Simulation summary

- wurtzite HgTe in P63mc, (11-20) surface, 9.2 Å film: GGA-PBEsol calculated smallest direct gap 0.892 eV [observed: bulk HgTe (zincblende, F-43m): band gap = 0.0 eV (298 K, zero-gap, direct)]
- cesium hexabromoplatinate(IV) (Cs2PtBr6), (110) surface slab, about 8 Å thick (on the ordered crystal's own axes): PW91 calculated smallest direct gap 1.663 eV
- Sn2SeS3 in P-3m1, No. 164, atomically thin sheet, 3 layers: HSEsol calculated smallest direct gap 1.919 eV
- SrSnS3 in Pnma, No. 62: DFT-LDA calculated smallest direct gap 0.889 eV
- zinc germanium dinitride (ZnGeN2) in P3m1, No. 156, (11-20) facet, 9.6 Å film: HSE06 hybrid DFT calculated smallest direct gap 1.085 eV [observed: bulk ZnGeN2 (Pna21): band gap = 3.2 eV (powder, diffuse reflectance at room temperature)]
- BaCd2CTe in P3m1, No. 156, (11-20) facet, 6.6 Å film: GGA-PBEsol calculated smallest direct gap 0.738 eV
- SrCa2F6 in P-3m1, No. 164, (10-10) facet, 13.6 Å film: HSE06@PBE calculated smallest direct gap 7.790 eV
- chalcopyrite silver thioaluminate, (110) facet, 9.9 Å film: PW91 calculated smallest direct gap 2.154 eV [observed: bulk AgAlS2 (I-42d): band gap = 3.13 eV (single crystal, room-temperature gap)]
- HfThSi2O8 in I-4m2, No. 119, (100) facet, 3.4 Å film: HSE06 hybrid DFT calculated smallest direct gap 5.308 eV
- RbNaClI in P4mm, No. 99, (110) facet, 9.7 Å film: HSE06@PBE calculated smallest direct gap 4.878 eV
- HgCdSTe in P3m1, No. 156, (11-20) facet, 8.7 Å film: HSE06 hybrid DFT calculated smallest direct gap 1.883 eV
- LiBiSeTe in Pmn2_1, No. 31, (100) facet, 6.7 Å film: DFT-LDA calculated smallest direct gap 0.729 eV
- rock-salt lithium chloride in Fm-3m, No. 225, (110) facet, 20.0 Å film: HSE06@PBE calculated smallest direct gap 6.431 eV [observed: bulk LiCl (rock salt, Fm-3m): band gap = 9.4 eV (mostly low-temperature values)]
- CsCNS, (100) surface slab, about 8 Å thick, with Te for the outermost S: HSE06@PBE calculated smallest direct gap 4.345 eV
- disilver oxide (Ag2O), (111) surface slab, about 11 Å thick, with Se for the outermost O: HSE06+D3(BJ) calculated smallest direct gap 1.754 eV
- diamond cubic elemental silicon, (111) facet, 9.5 Å film, hydrogen-capped: GLLB-SC calculated smallest direct gap 2.618 eV [observed: bulk Si (Fd-3m): smallest direct gap = 3.5 eV (298 K, at zone centre)]